First-principles data

Task: estimate the mBJ result for Al$_4$Y$_3$N$_7$ in C2/m.
Answer: hole mass (harmonic mean over directions) 0.705 m_e

Q: What does WC give for ordered MgSe$_{0.75}$Te$_{0.25}$ in P3m1 (+0.8% [1$\bar{1}$00] uniaxial strain)?
A: The calculated smallest direct gap is 1.568 eV.

Q: What does GGA-PBEsol give for TaHgPb$_3$P$_4$ in P$\bar{4}$3m (at a pressure of 8 GPa)?
A: The lattice constant a is 6.078 Å, the density is 8.335 g/cm³, the mean distance to the nearest neighbour is 2.530 Å and the mean distance from the Ta site to its 4 nearest neighbours is 2.309 Å.

Task: estimate the GGA-PBEsol result for β-NaFeO2-type ZnGeN$_2$ (remark: doubtful).
Answer: formation energy -0.30 eV/atom

When InS (Pnnm) is measured, the volume is 23.29 Å³/atom (diffraction).
Q: What does PET-MAD-S 1.6 (machine-learned potential) give for orthorhombic InS in Pnnm?
A: The volume is 24.7 Å³/atom.

Task: estimate the GGA-PBEsol result for AlCo$_2$IrTi$_2$ in Amm2.
Answer: density of states within about 0.2 eV of the Fermi level 0.747 states/eV per atom

Task: estimate the GGA-PBE result for CdMgB$_4$C$_4$ in P2/m.
Answer: hole mass (harmonic mean over directions) 0.902 m_e

Task: estimate the MACE-MPA-0 (machine-learned potential) result for ZnCd$_2$MgO$_4$ in Pm (+2% [001] uniaxial strain).
Answer: energy relative to the unstrained cell 1.569 meV/atom and uniaxial stress, positive in tension 1.766 GPa

Task: estimate the GGA-PBEsol result for Li2TaNbO6 in R-3 (at 3 GPa).
Answer: hole mass (harmonic mean over directions) 1.657 m_e

Task: estimate the GGA-PBEsol result for La$_2$Si$_2$O$_7$ in P2$_1$/m (biaxial ε$_∥$ = +1%, (001) plane) (remark: without LO-TO splitting).
Answer: highest zone-center phonon 992 cm-1

Task: estimate the MACE-MPA-0 (machine-learned potential) result for Cu$_2$S in Pn$\bar{3}$m (biaxial ε$_∥$ = -1.5%, (001) plane).
Answer: energy relative to the unstrained cell 0.217 meV/atom and mean in-plane stress, positive in tension -0.100 GPa

In experiments on unstrained WO3 (P21/c), the smallest direct gap is 3.5 eV (direct optical gap, photoelectrochemical).
Q: What does HSE06@PBE give for ReO3-type WO$_3$ (+2% [001] uniaxial strain)?
A: The calculated smallest direct gap is 3.097 eV.

Task: estimate the GGA-PBEsol result for SnNb$_2$WS$_8$ in C2/m.
Answer: volume 20.9 Å³/atom

Q: What does PET-OMat-S+D3(BJ) (machine-learned potential) give for FeTeS in Pmn21 (+4.5% shear strain between [001] and [100])?
A: The lowest optical phonon at the zone centre (negative if imaginary) is 129.9 cm⁻¹.

Q: What does r²SCAN give for PdRuGe in P4/nmm?
A: The density of states within about 0.2 eV of the Fermi level is 1.175 states/eV per atom.

Q: What does LDA give for AgBaAs in P6$_3$/mmc (biaxial ε$_∥$ = +3%, (10$\bar{1}$0) plane)?
A: The energy relative to the unstrained cell is 14.45 meV/atom and the mean in-plane stress, positive in tension is 2.933 GPa.

In experiments on Mg0.5Zn0.5O (alloy), the band gap is 4.5 eV (film, metastable solid solution).
Q: What does GW (G0W0 from PBE) give for ordered Mg$_{0.5}$Zn$_{0.5}$O in C2/m?
A: The calculated band gap is 3.69 eV.

Task: estimate the PET-MAD-S 1.6 (machine-learned potential) result for ordered Sc$_{0.8}$In$_{0.2}$N in C2/m (biaxial ε$_∥$ = -0.8%, (001) plane).
Answer: volume 11.4 Å³/atom

Q: What does GGA-PBEsol give for SnZrSr$_2$O$_6$ in I4/m (+1.6% strain along [001], no Poisson relaxation)?
A: The lowest optical phonon at the zone centre (negative if imaginary) is -66.51 cm⁻¹, the mean electronic relative permittivity is 4.394, the long-wavelength refractive index (mean over directions) is 2.096 and the birefringence (extraordinary less ordinary index) is 0.032.

Task: estimate the GGA-PBE result for AgRu$_2$Ti in Fm$\bar{3}$m.
Answer: lattice constant a 6.234 Å, density 9.811 g/cm³ and mean distance to the nearest neighbour 2.699 Å

Q: What does PET-MAD-S 1.6 (machine-learned potential) give for Ga2TeSe in P42/mcm?
A: The highest zone-centre vibration of the computed cell is 268.7 cm⁻¹ and the energy relative to the Fmmm order is 3.481 meV/atom.

Task: estimate the GGA-PBEsol result for a freestanding sheet of MoTe$_2$.
Answer: hole mass (harmonic mean over directions) 0.692 m_e and mean in-plane Young's modulus of the sheet 87.67 N/m

Q: What does SevenNet-l3i5+D3(BJ) (machine-learned potential) give for Si5GeN8 in Pm (+0.75% biaxial strain in the (001) plane)?
A: The energy relative to the unstrained cell is 1.481 meV/atom and the mean in-plane stress, positive in tension is 2.946 GPa.

Measurements on WCoBa2O6 (Fm-3m) find an ordered moment of 2 μB (cubic double perovskite, rock-salt ordered, powder, for Co, 2 K, neutron diffraction).
Q: What does LDA give for double perovskite WCoBa$_2$O$_6$?
A: The density of states within about 0.2 eV of the Fermi level is 0.455 states/eV per atom, the spin polarisation near the Fermi level is -99.96 % and the largest spin moment on one atom is 2.526 μB.

Q: What does PET-OMAD-S (machine-learned potential) give for MgCd4Se5 in I-4m2 (+2% uniaxial strain along [110])?
A: The volume is 27.8 Å³/atom.

Q: What does GGA-PBEsol give for V$_3$MoO$_8$ in C2/m (biaxial ε$_∥$ = +0.75%, (001) plane)?
A: The density of states within about 0.4 eV of the Fermi level is 0.600 states/eV per atom, the spin polarisation near the Fermi level is 40.16 %, the largest spin moment on one atom is 0.921 μB, the energy relative to the unstrained cell is 0.807 meV/atom and the mean in-plane stress, positive in tension is 1.792 GPa.

Q: What does HSE06@PBE give for SnGeO4 in R-3m (on the lattice of SnSiO4)?
A: The calculated band gap is 5.11 eV.

Q: What does vdW-DF-cx give for Mg$_6$SSe$_5$ in P3m1?
A: The calculated smallest direct gap is 2.744 eV.

Q: What does GGA-PBEsol give for NbZrCSi in R3m (using the TiNbCSi cell parameters)?
A: The density of states within about 0.2 eV of the Fermi level is 0.585 states/eV per atom and the mean Fermi velocity is 4.243 10⁵ m/s.

Task: estimate the HSE06@PBE result for Ba$_4$As$_2$O in I4/mmm (using the Ba$_4$Sb$_2$O cell parameters).
Answer: calculated smallest direct gap 1.413 eV

Task: estimate the MS2 result for Al$_4$Ru$_8$Nb$_3$Ti in R$\bar{3}$m (biaxial ε$_∥$ = +1.2%, (0001) plane).
Answer: density of states within about 0.4 eV of the Fermi level 0.263 states/eV per atom, energy relative to the unstrained cell 5.605 meV/atom and mean in-plane stress, positive in tension 5.162 GPa

Q: What does GGA-PBEsol give for MnBaSb$_2$ in I4/mmm (+0.5% [110] uniaxial strain)?
A: The magnetic moment is 0.00 μB/atom.